DFT results

compound; space group; method; remark; calculated E_g [eV]; experimental value
GdCuO3; R-3c, No. 167; DFT-HSE06; -; 2.05; -
TiCoP; P21/m; DFT-HSE06; -; 0.00; -
HgPu2O2; I4/mmm; DFT-HSE06; -; 0.00; -
Ruddlesden–Popper Li2SrNb2O7; Cmcm, No. 63; DFT-HSE06; -; 3.18; -
NbMo2Te6; C2/m, No. 12; r²SCAN+rVV10; -; 0.00; -
TlMnGe2Cl8; P-1, No. 2; r²SCAN+U+rVV10; -; 0.75; -
krauskopfite (BaSi2O4(OH)2·2H2O); -; DFT-HSE06; -; 7.02; -
Ni3SnS4; C2; DFT-HSE06; -; 1.09; -
CuHF3; P2_1/c, No. 14; DFT-HSE06; -; 5.07; -
CaZn5Ga2; Immm, No. 71; DFT-r2SCAN; -; 0.00; -
Tl2InUTe4; P2/m, No. 10; DFT-HSE06; -; 0.00; -
La5ZnAl4; P4/mmm, No. 123; DFT-r2SCAN; -; 0.00; -
LiLuCu2As2; P-3m1; DFT-HSE06; -; 0.00; -
Ba4TiIrO8; Cmmm, No. 65; DFT-HSE06; -; 1.40; -
RuRh4Pd; P4/mmm, No. 123; DFT-HSE06; -; 0.00; -
TaVO4; Cmmm, No. 65; r²SCAN+U; -; 1.09; -
AgS2; C2/m, No. 12; DFT-HSE06; -; 0.27; -
Sr2CaTeO6; Fm-3m, No. 225; DFT-HSE06; -; 5.32; Sr2CaTeO6 (monoclinic double perovskite, P21/c): band gap 3.75 eV (ceramic, UV-vis diffuse reflectance)
Na2MgZrSe4; P2/m, No. 10; DFT-HSE06; -; 1.47; -
BaNd2Sc2O7; P4_2/mnm, No. 136; DFT-HSE06; 4f levels left out; 5.16; -
Y2MgIr3Ga4; P-4m2, No. 115; DFT-r2SCAN; -; 0.00; -
Na6MnBr6Cl2; Fm-3m, No. 225; DFT-HSE06; -; 4.91; -
Ti5Ni4P4; I4/m, No. 87; DFT-r2SCAN; -; 0.00; -
K6Co2O5; P4_2/mnm, No. 136; DFT-HSE06; -; 2.83; -
La6Cu5Ga; Cmmm, No. 65; DFT-r2SCAN; -; 0.00; -
ordered Hf0.5Ti1.5BiAs; P3m1, No. 156; DFT-r2SCAN; -; 0.00; -
Fr2MoI6; Fm-3m, No. 225; DFT-HSE06; -; 0.52; -
Mg3Bi; Pm-3m, No. 221; DFT-r2SCAN; -; 0.00; -
ordered MgGeAs1.5P0.5; C2, No. 5; GW (G0W0@r²SCAN); -; 1.98; -
NaLaNb2O7; I-4m2, No. 119; DFT-HSE06; -; 3.07; -
PdRhF6; P2_1/c, No. 14; DFT-r2SCAN; -; 0.33; -
YAgW2O8; P2/c, No. 13; DFT-HSE06; -; 3.29; -